Simulation summary

Task: estimate the PBEsol result for CrPt<sub>4</sub> (P-1) (-2.4% biaxial strain in the (100) plane).
Answer: unit-cell parameter a 3.767 Å, unit-cell parameter b 4.742 Å, c 4.710 Å, volumetric mass density 19.55 g/cm^3, mean nearest-neighbour distance 2.647 Å and d<sub>min</sub>(Pt–first shell) 2.646 Å

Task: estimate the MACE-MPA-0 (machine-learned potential) result for Sr<sub>2</sub>TiBiSe<sub>6</sub> (R-3).
Answer: average volume per atom 29 Å^3/atom

Q: What does MACE-MPA-0 (machine-learned potential) give for Zr2Mn (I4/mmm)?
A: The average volume per atom is 19 Å^3/atom.

Q: What does OFR2 give for BeAg₂F₄ (I-42m)?
A: The calculated band gap is 1.5 eV.

Q: What does PBEsol give for Mg<sub>6</sub>GeO<sub>8</sub> (Fm-3m) (+1.6% biaxial strain in the (001) plane)?
A: The energy relative to the unstrained structure is 4.104 meV per atom and the average of the two in-plane principal stresses (tension taken as positive) is 4.222 GPa.

Task: estimate the PBEsol+D3(BJ) result for RbZnSeH (R-3m).
Answer: enthalpy of formation -0.6 eV/atom

Q: What does GW (G₀W₀@r2SCAN) give for C<sub>2</sub>Cl<sub>16</sub>Si<sub>6</sub> (P-1) (at 3 GPa)?
A: The calculated band gap is 7.1 eV.

Task: estimate the MS2 result for MnPd2Sn (Fm-3m).
Answer: DOS within ~0.2 eV of E<sub>F</sub> 0.398 states/eV per atom, mean magnitude of the group velocity on the Fermi surface 7.847 10⁵ m/s, spin polarization near E<sub>F</sub> -8.74 % and largest single-site spin moment (m<sub>max</sub>) 3.975 μB
When MnPd2Sn (Fm-3m) is measured, the ordered moment is 4.2 μB (for Mn).

Q: What does PET-OMat-S (machine-learned potential) give for LaYAl2 (Fm-3m)?
A: The enthalpy of formation is -0.4 eV/atom.

Q: What does PET-OMat-S (machine-learned potential) give for cubic perovskite CaNbO<sub>3</sub>?
A: The polycrystalline shear modulus in the Voigt-Reuss-Hill approximation is 56.71 GPa, the E<sub>VRH</sub> is 153.7 GPa, the C<sub>11</sub> is 340.4 GPa, the C<sub>12</sub> is 94.35 GPa, the C<sub>44</sub> is 31.76 GPa and the Poisson's ratio (Hill) is 0.355.

Task: estimate the PBE0 result for wurtzite InAs (P63mc) (+3% uniaxial strain along [0001]).
Answer: calculated lowest direct bandgap 0.904 eV
When InAs (wurtzite, P63mc) is measured, the band gap is 0.44 eV (nanostructure, 300 K, polarized photocurrent spectroscopy).

Q: What does PET-OMat-S (machine-learned potential) give for Ru<sub>2</sub>Mo<sub>2</sub>Si<sub>3</sub>Ge (P4mm)?
A: The polycrystalline shear modulus in the Voigt-Reuss-Hill approximation is 70.33 GPa, the E<sub>VRH</sub> is 189.7 GPa, the C<sub>11</sub> is 317.6 GPa, the C<sub>12</sub> is 157.3 GPa, the C<sub>13</sub> is 152.4 GPa and the C<sub>33</sub> is 321.9 GPa.

Q: What does PBEsol give for Li<sub>6</sub>UO<sub>6</sub> (R-3m) (+2% biaxial strain in the (0001) plane)?
A: The lowest q = 0 optical phonon frequency ν<sub>opt</sub> (minus sign if imaginary) is 56.04 cm-1, the average high-frequency dielectric constant is 3.199, the n<sub>avg</sub> (long-wavelength limit, mean over directions) is 1.788 and the birefringence n<sub>∥</sub> − n<sub>⊥</sub> relative to the optic axis is -0.079.

Q: What does r2SCAN give for Mg<sub>7</sub>CuO<sub>8</sub> (R-3m) (at 10 GPa)?
A: The average volume per atom is 9 Å^3/atom.

Task: estimate the GLLB-SC result for NaS (Cmce).
Answer: CBM effective mass 0.82 m0

Q: What does LDA give for TaMn<sub>2</sub>Ga (P4/mmm) (+3.6% biaxial strain in the (001) plane, other dimensions held)?
A: The net spin moment is 0.5 μ_B/atom.